AlGa3In2P6 (space group Cm), at 3 GPa; r2SCAN; mean atomic volume 19.6 Å³ per atom
hcp Fe; EAM (force field); mean atomic volume 11.9 Å³ per atom; vs observed: Fe (Im-3m): volume 11.77 Å³/atom (300 K, diffraction)
monoclinic GaInO3 (space group C2/m), (001) biaxial strain, ε = -1.6%; PET-OMAD-S (machine-learned potential); mean atomic volume 12.1 Å³ per atom; vs observed: unstrained GaInO3 (P63/mmc): volume 11.42 Å³/atom (diffraction)
Al2As3Ga (space group P3m1); PBEsol; mean atomic volume 23.0 Å³ per atom
CNNbZr (space group P4mm), uniaxial strain ε = +1.5% along [001]; r2SCAN; mean atomic volume 11.9 Å³ per atom
Ba3O9SnTi2 (space group Cmmm), (001) biaxial strain, ε = -1%; MACE-MPA-0 (machine-learned potential); mean atomic volume 13.4 Å³ per atom
Cr4NbTa (space group F-43m), (001) biaxial strain, ε = -2%; PBEsol; mean atomic volume 13.2 Å³ per atom
CaHf2O6Pb (space group Amm2), at 5 GPa; MACE-MPA-0 (machine-learned potential); mean atomic volume 13.4 Å³ per atom
fcc Cr; PBEsol; mean atomic volume 11.5 Å³ per atom; vs observed: volume 12.46 Å³/atom (diffraction)
CCdPr3 (space group Pm-3m); r2SCAN; mean atomic volume 27.0 Å³ per atom
cubic perovskite BaO3Zr, (001) biaxial strain, ε = -3%; rigid-ion Morse (force field); mean atomic volume 14.1 Å³ per atom; vs observed: unstrained BaO3Zr (Pm-3m): volume 14.73 Å³/atom (diffraction)
Sc2MnSiN4 (space group P-6m2); PBEsol; mean atomic volume 11.4 Å³ per atom
ScCu3In2O6 (space group C2/m), -0.75% uniaxial strain along [100]; MACE-MPA-0 (machine-learned potential); mean atomic volume 13.9 Å³ per atom
HfWN2 (space group C2/m); PBEsol; mean atomic volume 10.7 Å³ per atom
KIO3 (space group P1); SevenNet-0 (machine-learned potential) (remark: doubtful); mean atomic volume 18.7 Å³ per atom; vs observed: volume 17.78 Å³/atom (diffraction)
NbRh3 (space group Pm-3m), at 7.5 GPa; RPBE; mean atomic volume 14.6 Å³ per atom; vs observed: NbRh3 (Pm-3m) at ambient pressure: volume 14.34 Å³/atom (diffraction)
LiPdAl2 (space group Fm-3m); optB88-vdW; mean atomic volume 14.2 Å³ per atom; vs observed: volume 13.81 Å³/atom (diffraction)
HfSi4Ti3 (space group Pm), uniaxial strain ε = -4.5% along [100]; PBEsol; mean atomic volume 14.8 Å³ per atom
C3Si5 (space group Pm); PBEsol; mean atomic volume 11.5 Å³ per atom
NiPt (space group Pm-3m); EAM (force field); mean atomic volume 12.3 Å³ per atom
GaIn2O6Sc (space group R3); PBEsol; mean atomic volume 11.6 Å³ per atom
AlGaP2 (space group P3m1), at 1 GPa; PW91; mean atomic volume 20.8 Å³ per atom
HfMo2O8Sn (space group P-4m2); PBE; mean atomic volume 10.7 Å³ per atom
LiO2W (space group R-3m); PBEsol; mean atomic volume 8.9 Å³ per atom